Computed values

| Compound | Space group | Case | Theory | Remark | Result | experimental value |
|---|---|---|---|---|---|---|
| monoclinic Ge₃Si₅ | Pm | - | PBE | - | cell length a 6.808 Å; b lattice parameter 3.939 Å; unit-cell edge length c 6.811 Å; theoretical density 3.454 g cm⁻³; nearest-neighbor distance averaged over all atoms 2.384 Å; β (conventional cell) 109.4 degrees | - |
| trigonal GeSi₅Sn₂ | P3m1 | -1% uniaxial strain along [11-20] | MACE-MPA-0 (machine-learned potential) | - | E_strain 0.677 meV/atom; longitudinal stress in uniaxial tension (+) or compression (−) -0.880 GPa | - |
| 21R-silicon carbide | - | +1.5% biaxial strain in the (11-20) plane, other dimensions held | GFN1-xTB (tight binding) | - | average electron effective mass 0.59 m_e | unstrained SiC (phase not stated): electron mass = 0.6 m_e |
| ZrTiGe4O12 | C2 | - | rigid-ion Morse (force field) | - | V/N 14 Å³/atom | - |
| rhombohedral zinc germanium nitride (ZnGeN₂) | R3m | - | PBEsol | - | V/N 12 Å³/atom | ZnGeN2 (Pna21): volume = 11.40 Å³/atom (diffraction) |
| cubic zinc selenide (ZnSe) | Fm3̄m | - | RPBE | - | near-Fermi-level density of states (DOS, window half-width ≈ 0.2 eV) 0.271 states/eV per atom; mean Fermi speed 4.592 10⁵ m/s | - |
| tetragonal GeSi₃ | P4̄m2 | -1.5% biaxial strain in the (100) plane | PBEsol | without LO-TO splitting | highest-frequency Γ mode without LO–TO splitting 502 1/cm | Si0.75Ge0.25 (diamond-type random alloy, Fd-3m): highest zone-centre phonon = 502 cm⁻¹ (film, 300 K, Raman scattering) |
| monoclinic GeO₈Si₂Sn | Pm | +1.5% biaxial strain in the (001) plane | PBEsol | - | hole effective mass (harmonic mean over directions) 1.380 m_e; E_strain 4.917 meV/atom; mean in-plane stress σ_∥ (positive = tensile) 5.656 GPa | - |
| w-BN | P63mc | +3% biaxial strain in the (0001) plane | PBE | - | ε(0) 7 | unstrained BN (phase not stated): static permittivity = 4.2 (ceramic, at 60 Hz) |
| monoclinic K₆O₇Si₂ | P2₁/c | +4.5% biaxial strain in the (100) plane, other dimensions held | PBE | - | E_strain 18.35 meV/atom; mean in-plane stress σ_∥ (positive = tensile) 3.514 GPa | - |
| CuCd3 | Pm-3m | - | PET-OMat-S (machine-learned potential) | - | polycrystalline P-wave velocity 3.234 km s⁻¹; v_t (polycrystal) 1.419 km s⁻¹; θ_D from the mean sound velocity 178.5 K | - |
| SnSi7 | Cm | +4.5% uniaxial strain along [100] | PET-OMAD-S (machine-learned potential) | - | E_strain 15.48 meV/atom; longitudinal stress in uniaxial tension (+) or compression (−) 5.118 GPa | - |
| gallium nitride (GaN) | - | 2D form | PBEsol+D3 | without LO-TO splitting | highest-frequency Γ mode without LO–TO splitting 774 1/cm | - |
| c-silicon | - | - | PBEsol | - | V/N 20 Å³/atom | volume = 20.02 Å³/atom (300 K, diffraction) |
| CsCl-type nickel beryllide | - | - | PBEsol | - | V/N 9 Å³/atom | - |
| trigonal Re₇Ta₃ | P3m1 | at 2 GPa | PBEsol | - | near-Fermi-level density of states (DOS, window half-width ≈ 0.2 eV) 0.919 states/eV per atom | - |
| Sn4Se5S3 | Cm | +1% uniaxial strain along [100] | PBE | - | average electron effective mass 0.37 m_e | - |
| monoclinic InKP₂S₇ | C2 | +3% biaxial strain in the (010) plane | r²SCAN | - | calculated VBM–CBM gap 2.5 eV | - |
| GeSiO4 | I-4 | - | HSE06 | - | calculated VBM–CBM gap 6.5 eV | - |
| trigonal Al₈As₄NSb₃ | P3m1 | at 1 GPa | PBEsol | - | near-Fermi-level density of states (DOS, window half-width ≈ 0.4 eV) 0.087 states/eV per atom | - |
| bcc rubidium | - | +3% uniaxial strain along [001] | PBEsol | - | calculated VBM–CBM gap 0.0 eV | unstrained Rb (Im-3m): band gap = 0 eV (a metal, no gap) |
| PdAuSn8 | C222 | -1.5% biaxial strain in the (001) plane | MACE-MPA-0 (machine-learned potential) | - | E_strain 2.949 meV/atom; mean in-plane stress σ_∥ (positive = tensile) -1.268 GPa | - |
| cubic In₃Lu | Pm3̄m | - | PBEsol | - | bulk modulus 64 GPa | - |
| Ba2ZrNbO6 | Fm-3m | - | MACE-MPA-0 (machine-learned potential) | without LO-TO splitting | highest-frequency Γ mode without LO–TO splitting 642 1/cm | - |